Computed values

[PBEsol] LaNbSi (space group P4/nmm, tetragonal): average formation energy E_f for a vacancy set = 2.61 eV
[r2SCAN] BaGaN (space group C2/m, monoclinic), neutral nitrogen monovacancy, N-rich: energy of formation = 1.3 eV
[r2SCAN] Hf3N4Na (space group Cmmm, orthorhombic): calculated density = 10.87 g/cc, energy relative to the most stable decomposition products = 37 meV/atom, atomization energy per atom = 6.61 eV atom⁻¹, density of states at the Fermi level = 0.13 per eV per atom
[PBEsol] CrN12Ta11 (space group R32, rhombohedral): formation energy from the elements = -1.3 eV atom⁻¹
[r2SCAN] triclinic magnesium pyroborate: shear modulus = 66 GPa, Young's modulus (Y) = 170 GPa [experiment: Mg2B2O5 (phase not stated): Young's modulus = 264.6 GPa (single crystal, whisker, along whisker axis)]
[r2SCAN] CLa2 (space group Fd-3m, cubic) (remark: the magnetic order is undecided): net magnetic moment μ = 0.4 Bohr magnetons per atom
[r2SCAN] clinopyroxene CaMnO6Si2: volume per atom = 12 Å^3/atom [experiment: volume = 11.65 Å³/atom (diffraction)]
[PBEsol] EuPd3B (space group Pm-3m): maximum on-site magnetic moment = 6.61 Bohr magnetons, magnetization = 0.00 T, absolute spin polarisation at the Fermi level = 0.00 %, FM stabilisation energy against the most favourable competing order = -10 meV per magnetic atom